Simulation summary

* ordered W₀.₆Mo₀.₄(100) surface (space group C2/m), 6.5 Å thin film: PBEsol (remark: doubtful: it includes the strain energy of another functional's geometry) surface energy σ 3.9 J m-2
* Co₂Ru(0001) surface (space group P3̄m1), 6.2 Å thin film: PBE (remark: doubtful) total magnetic moment per atom 1.0 μ_B/atom
* Ba₂O₉SrTi₃ (space group P4mm): PBE0 calculated width of the largest electronic gap close to E_F 4.066 eV, calculated E_LUMO − E_HOMO 4.066 eV
* Br₄Ti (space group C2/c): MACE-MPA-0 (machine-learned potential) (remark: doubtful: it includes the strain energy of another functional's geometry) E_f -1.3 eV atom⁻¹; vs experiment: Br4Ti (Pa-3): formation enthalpy -617.98 kJ/mol (298 K)
* PtSSe (space group P2₁/m): vdW-DF-cx (remark: doubtful) electronic density of states near the Fermi level (within about 0.2 eV) 0.165 states/eV per atom
* ordered Hf₀.₅Zr₀.₅SSe (space group P3m1), As replacing S (next to 3 Hf), 1-in-8 doping, with +1% equibiaxial strain parallel to (0001): r²SCAN+rVV10 (remark: doubtful) total spin moment per cell 0.222 μ_B, largest local magnetic moment (spin contribution) 0.041 μ_B
* ordered Ge₀.₅Si₀.₅C (space group P4̄m2), neutral antisite Si on the C sublattice, relative to the pure elements, supercell of 32 atoms: PET-OMat-S+D3(BJ) (machine-learned potential) E_f 2.9 eV
* H4MnO2Cl2 (space group C2/m): PBEsol+U (remark: not the ground state) largest local magnetic moment (spin contribution) 4.665 μ_B
* Al₂Ge₂Y (space group P3̄m1), Sb replacing Ge, 1 of 12 replaced: PBE energy of substitution 0.6 eV
* AlO₃Y(112̄0) surface (space group P3m1), 9.9 Å thin film: PBEsol ionization potential 5.9 eV
* Pt4Ag4MgPb3 (space group Pmm2): LDA (remark: doubtful: the cell and its end members may not have kept one structure) E_mix (ref. PtAgPb and PtAgMg, both Imma) -5.551 meV/atom
* ordered In₀.₄Al₀.₆ (space group P1̄): PBEsol (remark: doubtful) electronic density of states near the Fermi level (within about 0.4 eV) 0.411 states/eV per atom
* ordered Ga₁.₅Al₀.₅O₃ (space group Cm), neutral antisite Al on the Ga sublattice (site 3 of 3), 30-atom supercell: MS2 calculated width of the largest electronic gap close to E_F 2.855 eV, calculated E_LUMO − E_HOMO 2.855 eV; vs experiment: Ga1.5Al0.5O3 (alloy, monoclinic beta, C2/m): band gap 5.15 eV (film, XPS energy loss onset)
* AsIn₃P₂(112̄0) surface (space group P3m1), 6.2 Å thin film: HSE06@PBE ionization potential 5.5 eV
* AsGaIn₂Sb₂(112̄0) surface (space group P3m1), 8.8 Å thin film: PBEsol surface energy σ 0.5 J m-2
* AsMnSbTi (space group P3m1): PBE length of lattice vector a 3.744 Å, lattice parameter c 6.211 Å, mass per unit volume 6.595 g cm⁻³, mean nearest-neighbor separation 2.598 Å, closest atom–atom distance 2.538 Å
* BInP₂(112̄0) surface (space group R3m), 7.3 Å thin film: PBE ionization potential 4.9 eV
* Al₁₂MoNb₂Ta (space group Pmmm), neutral antisite Mo on the Nb sublattice, 32-atom supercell: r²SCAN mean radial displacement of the defect's first coordination shell (positive outward) -0.010 Å, greatest distance moved by any host atom 0.025 Å
* zinc blende HgSe(110) surface, 19.9 Å thin film: PBE+D3(BJ) (remark: doubtful: it includes the strain energy of another functional's geometry) surface energy σ 0.4 J m-2
* Zr(001) surface (space group Fm3̄m), 4.5 Å thin film: r²SCAN electron work function 4.0 eV; vs experiment: Zr (phase not stated): work function 4.1 eV (polycrystal, Richardson value with fitted prefactor, thermionic emission)
* Cd2SbAuTe5 (space group P3m1), neutral Te-on-Sb antisite, 36-atom cell: LDA electronic density of states near the Fermi level (within about 0.4 eV) 0.437 states/eV per atom
* ordered Ga₀.₇₅Al₀.₂₅N (space group Cm), neutral Ga vacancy (site 2 of 3), 32-atom supercell: PBEsol largest local magnetic moment (spin contribution) 0.514 μ_B
* chalcopyrite CuInS2 (space group I-42d), (110) surface, 7.9 Å film: PBE conduction band minimum below the vacuum level 4.4 eV; vs experiment: CuInS2 (chalcopyrite, I-42d): electron affinity 4.04 eV
* B₂Ru₂Th (space group Fddd), neutral B vacancy, 30-atom supercell: r²SCAN mean radial displacement of the defect's first coordination shell (positive outward) -0.160 Å, greatest distance moved by any host atom 0.297 Å